Calculated properties

BaPbUCoO₆ (P4/nmm, tetragonal) / DFT-PBEsol / volume per atom 14.4 Å³ per atom
CaCd (Pnma) / DFT-PBEsol / volume per atom 28.6 Å³ per atom
AgAuGeO₂ (C2/c, monoclinic) / DFT-r2SCAN / volume per atom 16.0 Å³ per atom
CO₂ (Pbcn, orthorhombic), -0.75% biaxial strain parallel to (100) / PET-MAD-S 1.6+D3(BJ) (machine-learned potential) / volume per atom 14.4 Å³ per atom; vs experiment: unstrained CO2 (Pa-3): volume = 14.82 Å³/atom (150 K, diffraction)
YMn₂PbSi (I4mm, tetragonal) / DFT (LDA) (remark: not the ground state) / volume per atom 17.3 Å³ per atom
chalcopyrite CuGaSe₂, -1.6% biaxial strain parallel to (110) / SevenNet-0 (machine-learned potential) / volume per atom 22.3 Å³ per atom; vs experiment: unstrained CuGaSe2 (I-42d): volume = 21.76 Å³/atom (293 K, diffraction)
FeCo2Ge4 (C2/m), +1.6% biaxial strain in the (001) plane / MACE-MPA-0 (machine-learned potential) / volume per atom 15.1 Å³ per atom
NbNi₂Rh₃Al₂ (P3m1, trigonal) / DFT-PBEsol / volume per atom 13.8 Å³ per atom
Mg2AgAu3Cd10 (Cm) / PET-MAD-S 1.6 (machine-learned potential) / volume per atom 20.2 Å³ per atom
Zn₂SiO₄ (I-42d, tetragonal) / DFT-HSE06 / volume per atom 11.5 Å³ per atom; vs experiment: Zn2SiO4 (R-3): volume = 12.46 Å³/atom (diffraction)
MnCoB₂ (Pmc2₁, orthorhombic), at 4 GPa / DFT-HSE06 (remark: doubtful: the cell isn't fully relaxed) / volume per atom 8.5 Å³ per atom
TiCoRhSi (Cmmm, orthorhombic) / PET-OMat-S (machine-learned potential) / volume per atom 12.9 Å³ per atom
Hf2Ti4PtSb (Pm) / DFT-PBEsol / volume per atom 17.5 Å³ per atom
Nb₂BiS₆ (C2/m, monoclinic), -1% biaxial strain parallel to (001) / DFT-r2SCAN / volume per atom 23.3 Å³ per atom
B2 CoGa, at 20 GPa / WC / volume per atom 10.8 Å³ per atom; vs experiment: CoGa (Pm-3m) at ambient pressure: volume = 11.98 Å³/atom (diffraction)
Pb3SnS3Se (R3m) / DFT-r2SCAN / volume per atom 26.8 Å³ per atom
Ba₆Bi₃N₂ (I4/mmm, tetragonal) / DFT-PBEsol / volume per atom 35.9 Å³ per atom
trigonal BaSi₂, uniaxial [1-100] strain of -2% / DFT-r2SCAN / volume per atom 25.3 Å³ per atom; vs experiment: unstrained BaSi2 (P-3m1): volume = 25.20 Å³/atom (diffraction)
TaCo₂Al (Fm-3m, cubic), -1% biaxial strain parallel to (001) / DFT-PBEsol / volume per atom 12.7 Å³ per atom
Zr₂PdAg₃Al₂ (P3m1, trigonal) / DFT-HSE06 / volume per atom 18.2 Å³ per atom
cubic K₂SnCl₆, +1% biaxial strain parallel to (001) / DFT-r2SCAN / volume per atom 28.0 Å³ per atom; vs experiment: unstrained K2SnCl6 (Fm-3m): volume = 27.45 Å³/atom (diffraction)
CoNiP (P4/nmm, tetragonal) / DFT-PBEsol / volume per atom 10.5 Å³ per atom
Al₆N₃P₂As (Pmm2, orthorhombic), at 16 GPa / DFT-r2SCAN / volume per atom 11.3 Å³ per atom
Mg₄Au₃Sb (I4/mmm, tetragonal) / BEEF-vdW / volume per atom 20.0 Å³ per atom
Na₂LiCa₆N₃Te₃ (C2/m, monoclinic) / DFT-r2SCAN / volume per atom 21.6 Å³ per atom
Sn₂Si₄C₃Ge₃ (Pmm2, orthorhombic), +1% biaxial strain parallel to (010) / DFT-r2SCAN / volume per atom 17.5 Å³ per atom
Ti₄GeN₂ (Cmcm, orthorhombic) / DFT-PBEsol / volume per atom 12.1 Å³ per atom
NbW4Mo5 (P4/mmm), -2% uniaxial strain along [001] / DFT-r2SCAN / volume per atom 15.8 Å³ per atom
SrCaZnP2 (Cmc21) / DFT-PBEsol / volume per atom 22.6 Å³ per atom
TiPd2NiGe2 (P-4m2) / DFT-r2SCAN / volume per atom 15.1 Å³ per atom
SrSn₂Sb₂ (R-3m, rhombohedral) / DFT-r2SCAN / volume per atom 32.8 Å³ per atom
Sc2IrNi2Pt (C2/c) / DFT-HSE06 / volume per atom 15.1 Å³ per atom